Simulation summary

| formula | space group | case | functional | remark | result | measured |
|---|---|---|---|---|---|---|
| defect chalcopyrite zinc indium telluride | - | - | HSE06 hybrid DFT | - | phonon thermal conductivity along a at room temperature from the BTE with HSE06 force constants 3.48 W m-1 K-1; BTE-calculated LTC along the b axis at room temperature using HSE06 3.48 W m-1 K-1; lattice thermal conductivity along the c axis at room temperature (BTE, HSE06) 3.89 W m-1 K-1; phonon mean free path at 50% cumulative lattice thermal conductivity at room temperature (BTE, HSE06) 82.5 nm; average lattice thermal conductivity without isotope scattering at room temperature from the Boltzmann transport equation using HSE06 3.66 W m-1 K-1; 4ph share of the total scattering rate of heat-carrying phonons at room temperature (HSE06 phonon BTE) 10.5 % | thermal conductivity = 2.1 W/(m K) (300 K) |
| YZr3N4 | Pm-3m | - | anisotropic Eliashberg theory in PBEsol | - | Tc (aniso. Eliashberg) 5.5 K | - |
| 27R-SiC | R3m | - | HSE06 hybrid DFT | - | calculated energy band gap 2.92 eV | SiC (6H): band gap = 3.0 eV (indirect, approximate) |
| Ti2Ta3B6 | Cmmm | - | r2SCAN meta-GGA | - | mass density 10.27 g cm⁻³; energy above the convex hull of competing phases 26 meV atom⁻¹; cohesive energy Ec 7.34 eV per atom; DOS(EF) 0.18 per eV per atom | - |
| CuS2Br6 | P-1 | (10-1)-oriented surface | r2SCAN+rVV10 | - | surface formation energy 0.21 J/m2 | - |
| La3NS3 | Pnma | (100)-oriented surface | r2SCAN meta-GGA | - | surface formation energy 0.45 J/m2 | - |
| CaRhGa6 | P4/mmm | - | phonons alone in r2SCAN, at 300 K | - | r2SCAN electron mean free path at room temperature, including any spin-orbit correction 7.1 nm; phonon contribution to the electrical resistivity at room temperature at the r2SCAN level, with any spin-orbit coupling (SOC) correction included 21.52 uOhm cm | - |
| PrInO3 | Pnma | - | r2SCAN meta-GGA | 4f levels left out | calculated smallest direct band-gap energy Eg,dir 3.39 eV | - |
| Ca3PbTi4O12 | Pm | (021)-oriented surface | r2SCAN+rVV10 | - | surface formation energy 1.39 J/m2 | - |
| PdSeS | P212121 | - | HSE06 hybrid DFT | - | calculated energy band gap 0.83 eV | PdSeS (PdS2 type): band gap = 0.65 eV |
| SrMn2O(PO4)2 | C2 | - | r2SCAN+U | - | enthalpy of formation -2.55 eV per atom | - |
| Mg2RhAl4Ge2 | I4/mmm | - | phonons alone in r2SCAN, at 300 K | - | electron mean free path λ at room temperature (r2SCAN) 13.2 nm | - |
| Sc4ZrN5 | I4/mmm | (110) surface | r2SCAN meta-GGA | - | E_vac − EF 2.37 eV | - |
| LaDyIn2O6 | Pmn21 | - | HSE06 hybrid DFT | 4f levels left out | calculated smallest direct band-gap energy Eg,dir 4.29 eV | - |
| potassium tritelluride (K2Te3) | Cmc21 | - | r2SCAN+rVV10 | - | magnetization M 0.00 μ_B/atom | - |
| Ba4VN4 | P-1 | - | r2SCAN+rVV10 | - | enthalpy of formation -1.10 eV per atom | - |
| Mg4ZnSe5 | Cmc21 | - | DD-RSH-CAM with spin-orbit coupling | - | calculated energy band gap 4.16 eV | - |
| YbMg2Bi2 | P-3m1 | (11-21)-oriented surface | r2SCAN meta-GGA | - | surface formation energy 0.77 J/m2 | - |
| neodymium oxyselenide (Nd2O2Se) | P-3m1 | - | r2SCAN meta-GGA | 4f moments left out | magnetization M 0.00 μ_B/atom | - |
| Zr3Si | P42/n | - | r2SCAN meta-GGA | - | average volume per atom 20.7 Å³/atom | - |
| double perovskite La2MgZrO6 | - | (100)-oriented surface | r2SCAN+rVV10 | - | surface formation energy 1.52 J/m2 | - |
| Hg3ZrSe2Cl6 | P21/c | - | r2SCAN+rVV10 | - | magnetization M 0.00 μ_B/atom | - |
| Sc4SeS5 | C2/m | - | HSE06 hybrid DFT | - | calculated smallest direct band-gap energy Eg,dir 0.91 eV | - |
| Tl2Ti4O9 | C2/m | - | G₀W₀@r2SCAN | - | offset of the lowest direct bandgap above the fundamental bandgap in one-shot GW before excitonic corrections 0.03 eV | - |
| L10 manganese aluminum | - | - | r2SCAN meta-GGA | - | mass density 4.90 g cm⁻³; energy above the convex hull of competing phases -66 meV atom⁻¹; cohesive energy Ec 3.74 eV per atom; DOS(EF) 0.36 per eV per atom | MnAl (τ (L1_0), P4/mmm): density = 5.2 g/cm³ |
| zirconium mononitride (ZrN) | P63/mmc | - | G₀W₀@r2SCAN | - | band narrowing at EF from r2SCAN to G0W0 -2 %; occupied quasiparticle bandwidth from one-shot GW on r2SCAN 7.99 eV; Z(EF) from r2SCAN-based G0W0 0.725 | - |
| BaTm2NiO5 | Immm | - | r2SCAN+U | - | average volume per atom 13.2 Å³/atom | volume = 13.41 Å³/atom (diffraction) |
| strontium gallate (SrGa2O4) | P21/c | (100)-oriented surface | r2SCAN meta-GGA | - | IP 5.44 eV | - |
| HfH2Te | R3m | (11-20)-oriented surface | r2SCAN+rVV10 | - | IP 4.96 eV | - |
| Ba3Pt7B2 | R-3m | - | a learned potential, harmonic, on a structure that the potential relaxed and DFT didn't | - | frequency of the softest zone-centre optic mode with a machine-learning interatomic potential (negative when imaginary) 65 1/cm; highest Γ-point phonon frequency without LO-TO splitting (machine-learning potential) 510 1/cm; phonon ω_min over cell-doubling q (ML potential, < 0 if imaginary) 33 1/cm; MLIP minimum phonon frequency ω_min (negative if imaginary, otherwise 0) 0 1/cm; highest phonon frequency from a machine-learned interatomic potential 510 1/cm; mean phonon frequency ⟨ω⟩ (MLIP) 168 1/cm | - |
| Bi2FeGaO6 | R3 | - | HSE06, on the structure from r2SCAN+U | - | electronic part of the relative permittivity (εel) 5.72 | - |
| Cd6PtO8 | Fm-3m | (311)-oriented surface | r2SCAN meta-GGA | may be polar | surface formation energy 1.25 J/m2 | - |